Formula & Symmetry & System & Functional & Remark & Result & experiment \\
\hline
Cu3Au-type PtNi$_{3}$ & - & on the lattice of MnNi3 & PBE & - & ⟨d$_{NN}$⟩ 2.522 angstrom; ⟨d$_{NN}$⟩ (Pt site, 12-fold coordination) 2.522 angstrom & - \\
MgGeN$_{2}$ (magnesium germanium nitride) & P3m1 & - & PBEsol & - & lowest optical-branch frequency at the BZ center (negative for an imaginary mode) 153.9 cm⁻¹ & - \\
HfZrTi$_{2}$S$_{8}$ & Cmm2 & - & PBEsol & doubtful: the gap is so narrow that the bands may be crossed or inverted & calculated electronic band gap 0.03 eV & - \\
Nb$_{2}$TiVO$_{8}$ & Pmmm & - & PBEsol & - & ΔE$_{f}$ -2.71 eV/atom & - \\
B4 magnesium oxide & - & - & MACE-MPA-0 (machine-learned potential) & - & elastic stiffness coefficient c$_{44}$ 55.73 GPa; Hill-averaged Poisson ratio 0.318; speed of sound (longitudinal, polycrystalline) 8.222 km s⁻¹; aggregate shear-wave velocity V$_{S}$ 4.249 km s⁻¹; Debye temperature derived from elastic moduli 616.7 K & MgO (Fm-3m): Poisson's ratio 0.18 (298 K), transverse speed of sound 5.968 km/s (polycrystal, 99.95% dense, 295 K, ultrasonic interferometry); MgO (periclase, Fm-3m): longitudinal speed of sound 9.68 km/s, Debye temperature 940 K (approximate value) \\
InGaP2 & Cm & - & PBE+D3 & - & average electron effective mass 0.08 m_0 & InGaP2 (alloy, F-43m): electron mass 0.092 m_e (film, optically detected cyclotron resonance) \\
PbBaZr$_{2}$O$_{6}$ & P4/mmm & +1% uniaxial strain along [100] & PET-MAD-S 1.6 (machine-learned potential) & - & E(ε) − E(0) 1.218 meV per atom; uniaxial stress (+ tensile, − compressive) 2.647 GPa & - \\
L12 Pd$_{3}$Sn & - & - & r²SCAN & - & volume 16.1 Å³/atom & volume 15.61 Å³/atom (diffraction) \\
BiAlS$_{3}$ & P2$_{1}$/m & - & PET-OMat-S (machine-learned potential) & - & lowest optical-branch frequency at the BZ center (negative for an imaginary mode) 42.19 cm⁻¹ & - \\
B$_{3}$N$_{2}$P & Imm2 & +1.6% uniaxial strain along [100], other dimensions held & r²SCAN & - & average electron effective mass 0.34 m_0 & - \\
HfO$_{2}$ (hafnium oxide) & P4$_{2}$/mnm & on the lattice of RuO2 & PBE & - & calculated electronic band gap 4.68 eV & unstrained HfO2 (monoclinic, P21/c): band gap 5.7 eV \\
BaMn$_{4}$O$_{8}$ & R$\bar{3}$m & - & PBEsol & - & volume 13.2 Å³/atom & - \\
HfZrTiSiO8 & P2 & -1% biaxial strain in the (100) plane & LDA & doubtful & m$_{h}$* (harmonic average over directions) 2.605 m_0 & - \\
GaAl$_{2}$N$_{3}$ & Cm & +1.2% biaxial strain in the (001) plane & PBE & - & volume 11.2 Å³/atom & - \\
GeP (germanium phosphide) & - & freestanding sheet, +2.4% biaxial strain in its plane & PW91 & - & E$_{vac}$ − E$_{CBM}$ 4.06 eV & - \\
K$_{2}$LaLuS$_{4}$ & C2/m & - & PBE & - & volume 27.2 Å³/atom & - \\
Pb2TeSeO6 & Pm & - & SevenNet-l3i5 (machine-learned potential) & without LO-TO splitting & top zone-centre optical mode 753 cm⁻¹ & - \\
In$_{3}$GaTe$_{2}$Se$_{2}$ & Cm & - & LDA & - & volume 30.4 Å³/atom & - \\
Ge$_{9}$Sn & Imm2 & - & r²SCAN & doubtful: it includes the strain energy of another functional's geometry & ΔE$_{f}$ 0.02 eV/atom & - \\
NbMo$_{3}$S$_{6}$Se$_{2}$ & P3m1 & - & r2SCAN+D3(BJ)-ATM & - & D(E) averaged from about 0.4 eV below to about 0.4 eV above E$_{F}$ 0.191 states/eV per atom & - \\
zinc-blende germanium carbide & F$\bar{4}$3m & -2.25% biaxial strain in the (110) plane, other dimensions held & GW (G₀W₀@PBEsol) & - & calculated electronic band gap 2.11 eV & - \\
PAsO$_{4}$ & Pnma & -3% biaxial strain in the (100) plane & LDA & - & average electron effective mass 1.21 m_0 & - \\
LaYRh6Sn4 & P6/mmm & - & rev-vdW-DF2 & - & volume 20.4 Å³/atom & - \\
SnH$_{4}$ (stannane) & Cmcm & - & PBEsol & - & ΔE$_{f}$ 0.16 eV/atom & - \\
IrCo$_{2}$Ni & P4/mmm & at 8 GPa & PBE & without LO-TO splitting & top zone-centre optical mode 256 cm⁻¹ & - \\
chalcopyrite magnesium silicon nitride & - & - & PBEsol & - & mass density 3.145 g/cm³; ⟨d$_{NN}$⟩ 1.840 angstrom; a-axis length 4.610 angstrom; c-axis lattice parameter 7.988 angstrom; shortest distance between magnesium and a neighbouring atom 2.097 angstrom & MgSiN2 (Pna21): density 3140 kg/m³, or 3.14 g/cm³ (ceramic, 300 K) \\
Ga$_{3}$AlP$_{4}$ & Cm & +2% biaxial strain in the (010) plane, other dimensions held & r²SCAN & doubtful & average electron effective mass 0.35 m_0 & - \\
PbGeO$_{2}$ & Cmc2$_{1}$ & - & PBEsol & - & ΔE$_{f}$ -1.13 eV/atom & - \\
CoNiAl$_{2}$ & P2$_{1}$ & at 9 GPa & PBEsol & - & D(E) averaged from about 0.2 eV below to about 0.2 eV above E$_{F}$ 0.735 states/eV per atom & - \\
Cs$_{2}$LiBiBr$_{6}$ & Fm$\bar{3}$m & - & PBE+D3 & doubtful & m$_{h}$* (harmonic average over directions) 1.170 m_0 & - \\
NbMn$_{2}$Al & Fm$\bar{3}$m & - & PBEsol & - & volume 13.0 Å³/atom & - \\
B2 PdAl & Pm$\bar{3}$m & +1% biaxial strain in the (110) plane & PBE & - & lowest optical-branch frequency at the BZ center (negative for an imaginary mode) 204.3 cm⁻¹ & - \\